Simulation summary

CaYMn4Ge4 (P4/mmm, tetragonal) | PBEsol+DMFT at 600 K with a fixed double counting, paramagnetic | DMFT bandgap E_g in the PM phase 0.0 eV | largest DMFT instantaneous on-site magnetic moment (z component) 3.36 μ_B | long-time μ_loc (DMFT) 3.11 μ_B
GdNi2B2 (I4/mmm, tetragonal), (103) surface plane | r²SCAN | surface energy per unit area 1.59 J/m²
Mg3RuO6 (R-3) | r²SCAN | volume per atom 10.7 Å³ per atom
karelianite (divanadium trioxide) | HSE (remark: the magnetic order is undecided) | largest atomic magnetic moment 1.48 μ_B | magnetization 0.00 T | energy of the lowest non-ferromagnetic order relative to the ferromagnetic state -26 meV per magnetic atom; vs experiment: ordered moment 1.2 μB (for V)
CoInSn (Pnma) | r²SCAN | volume per atom 19.4 Å³ per atom
K2NaMnF6 (I4/mmm, tetragonal) | r2SCAN+U (remark: the magnetic order is undecided) | largest atomic magnetic moment 3.29 μ_B | magnetization 0.33 T | energy of the lowest non-ferromagnetic order relative to the ferromagnetic state 0.0 meV per magnetic atom
SiAs4Te8 (F-43m, cubic) | AMSET (on r2SCAN's bands) | μ_e in the photovoltaic cell 412.4 cm²/(V s) | μ_h in the photovoltaic cell 107.5 cm²/(V s)
LiSrP (P63/mmc, hexagonal) | r2SCAN+rVV10 | volume per atom 22.0 Å³ per atom
EuNiIn4 (Cmcm, orthorhombic) | r²SCAN | total magnetic moment per atom 0.00 μB/atom
Rh2Cd5 (Pbam, orthorhombic) | r²SCAN | total magnetic moment per atom 0.00 μB/atom
Ga2AlTe3 (C2/m, monoclinic) | HSE | calculated energy band gap 1.91 eV
Ca2PF (P2/m, monoclinic) | r²SCAN | calculated lowest direct bandgap 0.63 eV
hexagonal manganese monoantimonide | r²SCAN | total magnetic moment per atom 1.86 μB/atom; vs experiment: saturation moment per atom 1.75 μB (NiAs type, extrapolated to 0 K)
ordered BeTe0.5S0.5 (I-42d, tetragonal) | r2SCAN+rVV10 | heat of formation -0.78 eV atom⁻¹
CsMnCrF6 (Imma) | r2SCAN+U | total magnetic moment per atom 0.00 μB/atom
Cd2Ge2As3P (C2) | an optimally tuned hybrid (PBE-based, with a spin-orbit correction) | calculated band gap indirectness (E_dir − E_g) from the optimally tuned hybrid 0.00 eV
Rb2Mn3S4 (Ibam, orthorhombic) | r²SCAN | heat of formation -1.31 eV atom⁻¹
fluorite-type platinum dialuminide | r²SCAN | volume per atom 17.1 Å³ per atom; vs experiment: volume 17.20 Å³/atom (diffraction)
Sc7Ge2Te2 (Imm2, orthorhombic), no spin | r²SCAN | mass density 4.82 g cm⁻³ | cohesion energy 4.59 eV atom⁻¹ | density of states at the Fermi level 0.833 per eV per atom
CaO3 (Aea2) | HSE | heat of formation -1.40 eV atom⁻¹
Ba3FeSbO7 (Cmcm, orthorhombic) | r²SCAN | volume per atom 14.8 Å³ per atom
Bi2O2S (bismuth oxysulphide) (Pnnm, orthorhombic) | r²SCAN | volume per atom 18.1 Å³ per atom
BiSbTe (Pnma, orthorhombic) | HSEsol | calculated energy band gap 0.00 eV
C14 ZrFe2 (P63/mmc, hexagonal) | r²SCAN | largest atomic magnetic moment 2.63 μ_B | magnetization 0.95 T | magnitude of the spin polarisation P at the Fermi energy 14 % | energy of the lowest non-ferromagnetic order relative to the ferromagnetic state 126 meV per magnetic atom; vs experiment: ZrFe2 (Fd-3m): ordered moment 2.11 μB (for Fe, leaving out a diffuse negative magnetisation, at 4.2 K, by polarised neutron diffraction, on a single crystal), saturation moment per atom 1.047 μB (4.2 K, saturation magnetization)